Simulation summary

1. C₁₈H₁₆S₂ (#14), at p = 1.5 GPa: r2SCAN+rVV10 average volume per atom 8.8 Å³/atom; vs measured: C18H16S2 (P21/c) at ambient pressure: volume 10.58 Å³/atom (300 K, diffraction)
2. SiBr₃At (#31): r2SCAN+D3(BJ) average volume per atom 38.0 Å³/atom
3. Pt₈Nb₃Ta (#71): PBEsol average volume per atom 15.9 Å³/atom
4. ScLaCd₆ (#123): r2SCAN average volume per atom 23.0 Å³/atom
5. Ca₃PClBr₂ (#123): SevenNet-0+D3(BJ) (machine-learned potential) average volume per atom 27.6 Å³/atom
6. CIF₃ (#36), -1.5% isotropic strain within the (010) plane: SevenNet-0+D3(BJ) (machine-learned potential) average volume per atom 19.4 Å³/atom
7. Cr₂VTa₅ (#139): HSEsol average volume per atom 15.5 Å³/atom
8. Mo₆Ti₇ (#166), -0.75% isotropic strain within the (0001) plane: MACE-MPA-0 (machine-learned potential) average volume per atom 16.7 Å³/atom